Simulation summary

| Compound | Space group | System | Functional | Result | experiment |
|---|---|---|---|---|---|
| lead titanate | Fd-3m, #227 | - | r2SCAN+U | atomic volume 14 Å³ per atom | PbTiO3 (P4mm): volume = 12.67 Å³/atom (158 K, diffraction) |
| RaVHO2 | C2/m | - | r2SCAN+U+rVV10 | largest local moment 1.32 Bohr magnetons; net magnetization 0.00 T; FM stabilisation energy against the most favourable competing order -94 meV per magnetic atom | - |
| RbCuCl2F | C2/c | - | HSE06 hybrid DFT | computed band-gap energy 3.3 eV | - |
| vanadium phosphorus triselenide | Cmc21, #36 | transition: Néel | r2SCAN fit to orders, Monte Carlo | Néel point from a spin-model fit to magnetic orders 243 K | - |
| NiTcCl6 | Fm-3m | - | r2SCAN+rVV10 | total magnetic moment per atom 0.6 μB/atom | - |
| NbTeSe | Pmma, #51 | - | r2SCAN+D4 | E_form -0.8 eV/atom | - |
| trigonal lithium sodium sulfate | - | - | r2SCAN meta-GGA | total magnetic moment per atom 0.0 μB/atom | - |
| AgPbSF | P4bm | - | r2SCAN with spin-orbit coupling | r²SCAN band gap including spin–orbit coupling 1.74 eV | - |
| HgZnPo2 | I-42d, #122 | - | r2SCAN+rVV10 | bulk modulus B 41 GPa | - |
| HgBO2 | P-1, #2 | - | r2SCAN+rVV10 | density 7.15 g cm⁻³; cohesive energy Ec 4.92 eV/atom | - |
| NaFeTi2O6 | Amm2, #38 | - | r2SCAN meta-GGA | atomic volume 12 Å³ per atom | - |
| ThU2Se3S3 | P-62m, #189 | - | r2SCAN meta-GGA | G 43 GPa; elastic modulus 113 GPa | - |
| Na2GeTeO6 | P-31c | - | r2SCAN meta-GGA | density 4.75 g cm⁻³; energy above the convex hull of competing phases -48 meV per atom; cohesive energy Ec 4.22 eV/atom | - |
| Li9Mn4Ti3O16 | P1 | - | r2SCAN meta-GGA | E_form -2.5 eV/atom | - |
| zircon-type PaGeO4 | - | - | r2SCAN meta-GGA | density 7.28 g cm⁻³; cohesive energy Ec 6.40 eV/atom | - |
| chromium tetrafluoride | R-3, #148 | - | r2SCAN meta-GGA | atomic volume 13 Å³ per atom | CrF4 (C2/c): volume = 12.42 Å³/atom (diffraction) |
| Mg2SiSe4 | I-4, #82 | - | HSEsol | E_form -1.0 eV/atom | - |
| pseudo-scheelite cesium perrhenate | - | - | r2SCAN meta-GGA | density 5.16 g cm⁻³; energy above the convex hull of competing phases -202 meV per atom; cohesive energy Ec 5.32 eV/atom | density = 4.99 g/cm³ (orthorhombic H0_4) |
| Cs2LiVO4 | I-4, #82 | - | r2SCAN meta-GGA | atomic volume 18 Å³ per atom | Cs2LiVO4 (Cmc21): volume = 19.02 Å³/atom (diffraction) |
| Ti2FeCu3Al2 | Pn-3m | - | r2SCAN meta-GGA | atomic volume 13 Å³ per atom | - |
| FeTcO3 | Pna21 | - | r2SCAN+U | total magnetic moment per atom 0.0 μB/atom | - |
| Cu3PSe2S2 | Pmn21, #31 | - | r2SCANh | computed band-gap energy 1.6 eV | - |
| BaAgGe | P-6m2, #187 | - | r2SCAN meta-GGA | atomic volume 29 Å³ per atom | - |
| α-cesium chromium triiodide | - | - | DFT (PBE) | total magnetic moment per atom 0.8 μB/atom | - |
| Cu3FeS4 | P21/m, #11 | - | DFT (PBE) | density 4.50 g cm⁻³; energy above the convex hull of competing phases 56 meV per atom; cohesive energy Ec 3.72 eV/atom; DOS(EF) 0.31 per eV per atom | Cu3FeS4 (idaite): density = 4.2 g/cm³ (specific gravity) |
| V2FeP3 | R-3c, #167 | - | r2SCAN meta-GGA | atomic volume 14 Å³ per atom | - |
| Ba2MgF6 | P-3m1 | - | HSE06 hybrid DFT | computed band-gap energy 9.5 eV | - |
| manganese tetraboride | Pnnm, #58 | - | r2SCAN meta-GGA | largest local moment 0.73 Bohr magnetons; net magnetization 0.00 T; abs((N_↑ − N_↓)/(N_↑ + N_↓)) at EF 0.0 % | - |
| W8Os2C7 | R-3m, #166 | wavelength: 633, thickness: 10 | r2SCAN meta-GGA | lowest plasma energy Ep over electric-field directions 1.25 eV; spectral reflectance at 633 nm 45 %; −Re(ε)/Im(ε) at a wavelength of 633 nm 0.00; L* value 75; CIELAB red–green component -2; yellowness (b*) -3 | - |
| CsBaTa2S6 | Cm, #8 | - | r2SCAN meta-GGA | density 5.36 g cm⁻³; energy above the convex hull of competing phases 18 meV per atom; cohesive energy Ec 5.21 eV/atom | - |
| V4FeP3 | P6322, #182 | - | DFT (PBE) | atomic volume 12 Å³ per atom | - |
| ditellurium bromide | Cm, #8 | - | r2SCAN+rVV10 | density 5.39 g cm⁻³; cohesive energy Ec 2.32 eV/atom | Te2Br (Pnma): density = 5.8 g/cm³ (single crystal, X-ray density, X-ray diffraction) |